Computed values

When fluorite-type SnO2 (on the lattice of ZrO2) is calculated with HSEsol, the theoretical band gap is 1.54 eV. When SnO2 (P42/mnm) is measured, the band gap is 3.7 eV (n-type).
When TaNbMoP3 in #146 is calculated with r²SCAN, the density of states within about 0.2 eV of the Fermi energy is 0.403 states/eV per atom.
When rocksalt GeTe is calculated with LDA (remark: doubtful: the gap is so narrow that the bands may be crossed or inverted), the theoretical band gap is 0.06 eV. Experiment gives GeTe (R3m) an optical gap of 0.8 eV (crystalline, approximate absorption edge, probably Burstein-shifted above the true gap).
We ran GGA-PBEsol on δ-TiN and found that its density of states within about 0.2 eV of the Fermi energy is 0.405 states/eV per atom, its mean Fermi speed is 7.284 10⁵ m/s, its GH is 198.9 GPa, its aggregate Young's modulus Y (VRH) is 489.9 GPa, its elastic stiffness constant C11 is 644.4 GPa and its elastic stiffness constant C12 is 134.0 GPa. In the lab, it shows a shear modulus of 192 GPa (cubic), a Young's modulus of 450 GPa (298 K), a C11 of 625 GPa (cubic) and a C12 of 165 GPa (cubic).
When 1T-HfSe2 is calculated with LDA, the cell volume per atom is 23.4 Å3/atom.
When ordered Pb3P0.5As1.5 in #166 (+1.5% biaxial strain in the (0001) plane, other dimensions held) is calculated with rev-vdW-DF2 (remark: doubtful: the k-mesh, or the interpolation on it, may be too coarse), the density of states at the Fermi energy is 0.192 states/eV per atom.
We ran PET-OMat-S (machine-learned potential) on PtNiGeSi in #4 (-1.5% uniaxial strain along [100]) and found that its cell volume per atom is 14.4 Å3/atom.
When CaLaAg4Ge4 in C2/m (on the lattice of CaLaCu4Ge4) is calculated with GGA-PBE, the density of states within about 0.2 eV of the Fermi energy is 0.283 states/eV per atom.
We ran GGA-PBE on Cd2Bi in #194 (at 6 GPa) and found that its unit cell dimension a is 5.273 Å, its cell parameter along the c axis is 6.071 Å, its density ρ is 9.856 g/cc, its mean nearest-neighbour distance is 3.036 Å, its minimum first-shell coordination distance d_min of Cd is 3.036 Å and its maximum distance from Cd to its first-shell neighbors is 3.402 Å.
We ran GW (G0W0 from PBE) on rhombohedral BaTiO3 and found that its theoretical lowest direct bandgap is 4.742 eV. When BaTiO3 (P4mm) is measured, the smallest direct gap is 3.05 eV (298 K, optical absorption).
When Li2TaPO6 in #146 is calculated with GGA-PBE, the hole eff. mass (directional harmonic avg.) is 3.443 mₑ.
We ran SCAN on Ge5Si in #164 (-1% biaxial strain in the (0001) plane) and found that its cell volume per atom is 21.9 Å3/atom.
We ran GGA-PBEsol on LiInO2 in #141 (at 10 GPa) and found that its unit cell dimension a is 4.284 Å, its cell parameter along the c axis is 8.720 Å, its density ρ is 6.383 g/cc, its mean nearest-neighbour distance is 2.142 Å, its minimum first-shell coordination distance d_min of In is 2.142 Å and its maximum distance from In to its first-shell neighbors is 2.152 Å. In the lab, LiInO2 (I41/amd) at ambient pressure shows a = 4.312, c = 9.342 Å (single crystal, diffraction).
When K2PbClF6 in #225 is calculated with LDA, the density of states within about 0.2 eV of the Fermi energy is 0.826 states/eV per atom.
When TiSiO4 in #51 (+2.25% biaxial strain in the (001) plane, other dimensions held) is calculated with GGA-PBE, the E(ε) − E(0) is 14.50 meV atom⁻¹ and the mean in-plane stress σ∥ (positive = tensile) is 4.849 GPa.
We ran r²SCAN on YTaO4 in #65 (remark: doubtful) and found that its effective mass of electrons is 0.89 mₑ.